NbZrO$_{4}$ in P-4m2, tetragonal was studied in MACE-MPA-0 (machine-learned potential), where its lowest zone-center optical phonon frequency (negative if imaginary) equals 39.54 1/cm.
PbSi$_{5}$C$_{3}$Ge$_{3}$ in P3m1, trigonal was studied in PET-OMAD-S (machine-learned potential), where its lowest zone-center optical phonon frequency (negative if imaginary) equals 39.38 1/cm.
Sc3AlN4 in Cmmm (+2% uniaxial strain along [001]) was studied in r²SCAN, where its lowest zone-center optical phonon frequency (negative if imaginary) equals 162.2 1/cm.
Si$_{2}$N$_{2}$O in Cmc2$_{1}$, orthorhombic (under an applied pressure of 5 GPa) was studied in GGA-PBE, where its lowest zone-center optical phonon frequency (negative if imaginary) equals 198.1 1/cm, its average high-frequency dielectric constant equals 3.387 and its long-wavelength refractive index n$_{∞}$ averaged over polarisation directions equals 1.840. Measurements on Si2N2O (sinoite, Cmc21) at ambient pressure find a refractive index of 1.855 (at 589 nm, greatest principal value).
Within PET-OMat-S (machine-learned potential), GdNaInHg in P4/nmm is found to have a lowest zone-center optical phonon frequency (negative if imaginary) of 25.72 1/cm.
BaBeSe$_{2}$ in P3m1, trigonal was studied in GGA-PBEsol, where its lowest zone-center optical phonon frequency (negative if imaginary) equals 31.50 1/cm.
Within PBE+D3(BJ), WS$_{2}$ in P6$_{3}$/mmc, hexagonal (uniaxial strain ∥ [11-20]: +2%) is found to have a lowest zone-center optical phonon frequency (negative if imaginary) of 28.13 1/cm, an average high-frequency dielectric constant of 11.73 and a long-wavelength refractive index n$_{∞}$ averaged over polarisation directions of 3.425. Measurements on unstrained WS2 (3R, R3m) find an electronic permittivity of 19 (in the basal plane, 298 K, derived from reflectance at 0.83 um). Measurements on unstrained WS2 (layered, uniaxial, P63/mmc) find a refractive index of 2.44 (at 1550 nm, along c, spectroscopic ellipsometry).
K$_{4}$BeP$_{2}$ in R-3m, rhombohedral was studied in SevenNet-l3i5 (machine-learned potential), where its lowest zone-center optical phonon frequency (negative if imaginary) equals 58.37 1/cm.